Computed values

rutile TaO2 [P42/mnm], +2.25% uniaxial strain along [100] / DFT-r2SCAN / average DOS within approximately ±0.2 eV of the Fermi level 0.351 states/eV per atom / total energy per atom referenced to zero strain 3.302 meV atom⁻¹ / uniaxial stress (tension positive) 4.406 GPa
Ge1 Ni3 Pt3 Si5 [P4mm, no. 99] / SCAN (remark: doubtful: it includes the strain energy of another functional's geometry) / ΔHf -0.51 eV atom⁻¹
C1 Fe2 P2 Sr2 [C2/m, no. 12] / optB88-vdW (remark: doubtful: it includes the strain energy of another functional's geometry) / ΔHf -0.73 eV atom⁻¹
Ge6 Pb1 Se3 Te4 [R3m, no. 160] / r2SCAN+rVV10 / electron effective mass 0.38 m_e
P1 Pt5 Ti1 [P4/mmm, no. 123] / OFR2 / average DOS within approximately ±0.2 eV of the Fermi level 0.594 states/eV per atom
antifluorite Rb2O [Fm-3m], at 0.5 GPa / DFT-HSE06 / volume per atom 25.4 A^3/atom [measured: Rb2O (Fm-3m) at ambient pressure: volume = 25.52 Å³/atom (diffraction)]
Au1 Ir1 Mo1 [P2₁/m, no. 11] / TM / average DOS within approximately ±0.2 eV of the Fermi level 0.624 states/eV per atom
K1 O6 Rb1 U2 [Fm-3m, no. 225], +3% uniaxial strain along [111], other dimensions held / DFT-HSE06 / largest single-site spin moment (m_max) 0.886 μB